vdW-DF-C09 gives Al3S4 (Fd-3m) (sheared by +1.12% between the [001] and [110] axes) a DOS within ~0.4 eV of E_F of 0.233 states/eV per atom, an energy difference ΔE with respect to the unstrained lattice of 0.203 meV per atom and a tangential stress of 0.305 GPa. DFT (PBEsol) predicts that ordered Sn0.625Si0.375 (P3m1) (at a pressure of 2 GPa) has a DOS within ~0.2 eV of E_F of 0.483 states/eV per atom. DFT (PBE) gives Fe3AuC2 (P6/mmm) an atomic volume of 10.3 Å³ per atom. DFT (PBEsol) gives GeSi7 (Amm2) a longest Si bond length in the first coordination shell of 2.389 Å. DFT (PBEsol) gives LiHTaNbO6 (R3) a ρ of 6.549 g cm⁻³, a mean nearest-neighbor separation of 1.755 Å, an a-axis lattice constant of 4.850 Å, a c-axis lattice parameter of 14.11 Å and an average H-site bond length (6 nearest neighbors) of 2.166 Å. DFT (PBEsol) predicts that NaBiH6 (R-3) (remark: doubtful) has a DOS within ~0.2 eV of E_F of 0.075 states/eV per atom. SevenNet-0 (machine-learned potential) predicts that B2 ScRu (Pm-3m) has an atomic volume of 16.6 Å³ per atom. As measured, it has a volume of 16.43 Å³/atom (diffraction). DFT (PBE) predicts that MgZnSSe (Pmm2) has an atomic volume of 23.3 Å³ per atom. DFT (PBE) gives NbMoCo6 (P-6m2) (-0.75% strain applied along the [0001] axis) (remark: doubtful) a magnetization M of 0.27 Bohr magnetons per atom. DFT (PBEsol) gives sodium bromide (Pm-3m) a m_h* (harmonic average over directions) of 1.020 m_e. r2SCAN meta-GGA predicts that ordered W0.75Mo0.25O3 (Cm) (-2.4% strain applied along the [100] axis) (remark: doubtful) has a m_h* (harmonic average over directions) of 1.609 m_e. HSEsol predicts that cristobalite-type aluminum phosphate (I-4) has a computed E_g of 7.45 eV. Experiment gives AlPO4 (phase not stated) an optical gap of 8.1 eV. TPSS gives Sn7Ge3Si2 (P3m1) (remark: doubtful: it includes the strain energy of another functional's geometry) a formation energy per atom of 0.10 eV/atom. DFT-LDA predicts that HfZrTi2O8 (P2) (remark: doubtful: it includes the strain energy of another functional's geometry) has a formation energy per atom of -3.58 eV/atom. DFT-LDA predicts that a 2D sheet of scandium(III) telluride has a m_h* (harmonic average over directions) of 0.144 m_e. DFT (PBEsol) predicts that TiTaW2Mo4 (P4/mmm) (+0.75% equibiaxial strain in (001)) has an a-axis lattice constant of 4.489 Å, a c-axis lattice parameter of 6.257 Å, a ρ of 12.91 g cm⁻³, a mean nearest-neighbor separation of 2.733 Å, a shortest Mo–neighbor distance in the first coordination shell of 2.730 Å and a longest Mo bond length in the first coordination shell of 2.741 Å. DFT-LDA gives ZnSnO3 (C2/m) (+3% uniaxial strain along [001], other dimensions held) a mean nearest-neighbor separation of 1.955 Å, a shortest Zn–neighbor distance in the first coordination shell of 1.903 Å and a longest Zn bond length in the first coordination shell of 2.018 Å. DFT (PBEsol) predicts that Co2ZrSi2 (I4/mmm) (+1% equibiaxial strain in (001)) has a DOS within ~0.2 eV of E_F of 0.557 states/eV per atom, an energy difference ΔE with respect to the unstrained lattice of 2.987 meV per atom and a mean biaxial stress (tension positive) of 3.400 GPa. PET-OMAD-S (machine-learned potential) predicts that ordered Au3Sn0.5Ge0.5 (Pmm2) (remark: without LO-TO splitting) has a top zone-centre optical mode of 141 cm-1. DFT (PBE) predicts that L12 Fe3Pt (Pm-3m) has a DOS within ~0.2 eV of E_F of 1.145 states/eV per atom, a mean Fermi speed of 3.176 10⁵ m/s, an electron spin polarization in an energy window around E_F of -37.08 % and a highest spin moment of any atom of 2.582 Bohr magnetons. In the lab, it shows an ordered moment of 2.7 μB (ordered fcc, for Fe). DFT-LDA gives In3Ga2Al2As7 (R3m) (-1% equibiaxial strain in (0001)) (remark: doubtful: the gap is so narrow that the bands may be crossed or inverted) a computed E_g of 0.02 eV. PET-MAD-S 1.6 (machine-learned potential) predicts that α-quartz SiO2 (P3221) (-3% biaxial strain in the (0001) plane, other dimensions held) (remark: without LO-TO splitting) has a top zone-centre optical mode of 1117 cm-1. In experiments on unstrained SiO2 (P3221), the highest zone-centre phonon is 1157 cm⁻¹ (1.5 K, infrared reflectivity fit). HSE06@PBE gives Ge2As2Te5 (P-3m1) (+1.6% biaxial strain in the (0001) plane) (remark: doubtful: the step to a band edge, which was taken from another method's bands, may not hold here) a computed E_g of 0.47 eV. HSE06@PBE gives Zr2O3S (Pmm2) (+2% equibiaxial strain in (001)) a computed minimum direct energy gap of 3.233 eV. rev-vdW-DF2 predicts that ordered ZrSe0.5Te1.5 (P3m1) has a ρ of 6.102 g cm⁻³, a mean nearest-neighbor separation of 2.850 Å, an a-axis lattice constant of 3.847 Å, a c-axis lattice parameter of 13.68 Å and an average Zr-site bond length (6 nearest neighbors) of 2.871 Å. DFT (PBEsol) gives Ga2AsSb (P3m1) a formation energy per atom of -0.17 eV/atom. MACE-MPA-0 (machine-learned potential) predicts that FeTeSe (Pmn2_1) has a lowest zone-center optical phonon frequency (negative if imaginary) of 94.18 cm-1. WC gives Zn2SSe (R3m) a computed minimum direct energy gap of 1.375 eV. PBE+D3(BJ) gives Sn3S5Se (P3m1) (-0.75% equibiaxial strain in (0001)) an atomic volume of 22.8 Å³ per atom. DFT-LDA gives aluminum tantalate (Cmmm) ((100) biaxial strain, ε_∥ = +2%, ε_⊥ = 0) a computed minimum direct energy gap of 1.920 eV. DFT (PBEsol) gives In7PAs6 (R3) (-1.5% equibiaxial strain in (11-20)) a c-axis lattice parameter of 10.33 Å, a ρ of 5.584 g cm⁻³, a mean nearest-neighbor separation of 2.587 Å, a shortest In–neighbor distance in the first coordination shell of 2.538 Å, a longest In bond length in the first coordination shell of 2.631 Å and a strain perpendicular to the (11-20) plane of 1.210 %. r2SCAN meta-GGA predicts that La2VAlO6 (P4/mmm) has a magnetization M of 0.20 Bohr magnetons per atom.